ScInGaAlO<sub>6</sub> in R3, No. 146 by LDA (VWN) (remark: doubtful) -> hole effective mass (harmonic mean over directions) 1.902 mₑ
SnGe in P6<sub>3</sub>/mmc, No. 194, (10-10) surface, thickness t = 13.3 Å by PBE+D3 -> vacuum work function 4.19 eV
cubic Rb<sub>2</sub>TeBr<sub>6</sub>, Cs substitutional on Rb (Cs<sub>Rb</sub>), site fraction 1/8 by DFT (PBE) -> substitution energy E<sub>sub</sub> -0.23 eV
TaNbMoWAs<sub>8</sub> in Cm, No. 8 by PET-OMAD-S (machine-learned potential) -> average volume per atom 17.2 Å3/atom
Hg<sub>2</sub>SSe in P3m1, No. 156 by PET-MAD-S 1.6 (machine-learned potential) -> shear modulus (VRH average) 14.22 GPa, Hill-averaged Young's modulus 38.95 GPa, elastic tensor component C<sub>11</sub> 68.76 GPa, elastic tensor component C<sub>12</sub> 42.45 GPa, elastic tensor component C<sub>13</sub> 35.98 GPa, elastic tensor component C<sub>33</sub> 82.94 GPa
SnS, atomically thin sheet by r2SCAN+rVV10 -> electron affinity 3.04 eV
Hf<sub>3</sub>O<sub>8</sub> in Cmmm, No. 65, (010) surface, thickness t = 5.6 Å by DFT (PBE) -> average distance from each atom to its closest neighbor 2.031 angstrom, film thickness measured between the outermost atomic centers 5.021 angstrom, minimum nearest-neighbour distance 1.988 angstrom
In4Al2P3Sb3 in P3m1, Si substituting for Al (next to 4 Sb), 1 in 6 by PBE+D3 -> computed gap between the highest occupied and lowest unoccupied levels 0.000 eV
ZrTa<sub>2</sub>C<sub>3</sub> in P2<sub>1</sub>/m, No. 11, (100) surface, thickness t = 11.1 Å by r2SCAN+D3(BJ)-ATM -> vacuum work function 3.49 eV
NiAs-type NiSe, (10-10) surface, thickness t = 12.7 Å by DFT-LDA -> average DOS within approximately ±0.2 eV of the Fermi level 0.730 states/eV per atom
SrCaGe in Pnma, No. 62, neutral vacancy on the Ge sublattice (V<sub>Ge</sub>), 24-atom cell, μ<sub>i</sub> = μ<sub>i</sub>(pure element) by DFT-LDA (remark: doubtful: it includes the strain energy of another functional's geometry) -> defect formation enthalpy ΔH<sub>f</sub> 3.05 eV
Cd<sub>2</sub>SnO<sub>4</sub> in Pbam, No. 55, (010) surface, thickness t = 10.0 Å by DFT (PBEsol) -> ionization energy 5.96 eV
alpha-SnO, atomically thin sheet, 3-layer by rev-vdW-DF2 -> average distance from each atom to its closest neighbor 2.245 angstrom, separation of the outermost nuclei along the surface normal 12.16 angstrom, average spacing between adjacent layers 4.905 angstrom
Zr<sub>2</sub>S<sub>3</sub>Te in P3m1, No. 156, neutral vacancy on the Zr sublattice (V<sub>Zr</sub>) (3-fold site), 24-atom cell, μ<sub>i</sub> = μ<sub>i</sub>(pure element) by PET-OMat-S (machine-learned potential) (remark: doubtful: it includes the strain energy of another functional's geometry) -> defect formation enthalpy ΔH<sub>f</sub> 3.51 eV
HfSnS<sub>2</sub>Se<sub>2</sub> in P2/m, No. 10 by PBE+D3(BJ) -> average volume per atom 23.6 Å3/atom
B<sub>2</sub>NAs in C2/m, No. 12, (010) surface, thickness t = 5.2 Å by r2SCAN+rVV10 (remark: doubtful: it includes the strain energy of another functional's geometry) -> surface formation energy 0.93 J m⁻²
HfSnS<sub>4</sub> in Imma, No. 74 by MACE-MPA-0 (machine-learned potential) -> bulk modulus 42 GPa
TiMn<sub>2</sub>Sn in Ama2, No. 40, (100) surface, thickness t = 4.4 Å by DFT (PBEsol) (remark: doubtful) -> average DOS within approximately ±0.2 eV of the Fermi level 1.090 states/eV per atom, near-E<sub>F</sub> spin polarization -28.42 %, highest spin moment of any atom 2.679 μB
NaLaCd4P4 in P2/m, (100) surface, 7.0 Å film by DFT-LDA (remark: doubtful: it includes the strain energy of another functional's geometry) -> surface formation energy 0.64 J m⁻²
Rh<sub>2</sub>Bi in Fm-3m, No. 225 by DFT (PBEsol) -> average DOS within approximately ±0.4 eV of the Fermi level 0.487 states/eV per atom
TiVSi<sub>4</sub> in P2/c, No. 13, (001) surface, thickness t = 8.1 Å by DFT (PBE) -> average distance from each atom to its closest neighbor 2.465 angstrom, film thickness measured between the outermost atomic centers 7.156 angstrom, minimum nearest-neighbour distance 2.403 angstrom
TiNbN<sub>2</sub> in P-6m2, No. 187, neutral Nb-on-Ti antisite defect (Nb<sub>Ti</sub>), 36-atom cell, μ<sub>i</sub> = μ<sub>i</sub>(pure element) by DFT (PBE) -> defect formation enthalpy ΔH<sub>f</sub> 1.04 eV
Sc<sub>3</sub>AlN<sub>4</sub> in C2/m, No. 12, neutral vacancy on the Al sublattice (V<sub>Al</sub>), 32-atom host supercell by WC (remark: doubtful: the moment doesn't fit the electron count, so bands are partly filled on this k-mesh) -> computed max. energy gap near E<sub>F</sub> 0.462 eV, computed gap between the highest occupied and lowest unoccupied levels 0.000 eV
BaTi<sub>2</sub>As<sub>2</sub>O in P4/mmm, No. 123 by DFT (PBEsol) -> unit cell dimension a 4.006 angstrom, cell length c 7.239 angstrom; vs lab value: a = 4.046, c = 7.272 Å (powder)
tetragonal perovskite PbTiO<sub>3</sub>, N substitutional on O (N<sub>O</sub>) (1-fold site), 8.33% N substitution by PBE+U (remark: doubtful) -> total spin magnetic moment of the cell 0.136 μB, highest spin moment of any atom 0.080 μB
Cd<sub>2</sub>ZnS<sub>2</sub>Se in I-4m2, No. 119, (100) surface, thickness t = 6.1 Å by r2SCAN+D4 -> computed energy band gap 1.94 eV
SnSiO<sub>4</sub> in Pmn2<sub>1</sub>, No. 31, (100) surface, thickness t = 4.5 Å by DFT (PBE) (remark: doubtful: the cell's symmetry or starting geometry may have kept it from a lower structure) -> ionization energy 6.89 eV
GaAlBAs<sub>3</sub> in P3m1, No. 156, (11-20) surface, thickness t = 3.8 Å by HSE06@PBE -> electron affinity 3.56 eV
Ga<sub>2</sub>CS in R3m, No. 160, Sb substitutional on S (Sb<sub>S</sub>), site fraction 1/7 by PET-OMAD-S+D3(BJ) (machine-learned potential) -> substitution energy E<sub>sub</sub> 2.82 eV
Ta<sub>3</sub>Cl<sub>8</sub>, atomically thin sheet by DFT (PBEsol) -> computed energy band gap 0.00 eV
Pt<sub>2</sub>Ge in P31m, No. 157 by DFT (PBEsol) -> unit cell dimension a 6.760 angstrom, cell length c 3.460 angstrom
CoNb<sub>2</sub>O<sub>6</sub> in C2/m, No. 12 by DFT (PBE) -> average volume per atom 12.7 Å3/atom; vs lab value: CoNb2O6 (Pbcn): volume = 11.32 Å³/atom (diffraction)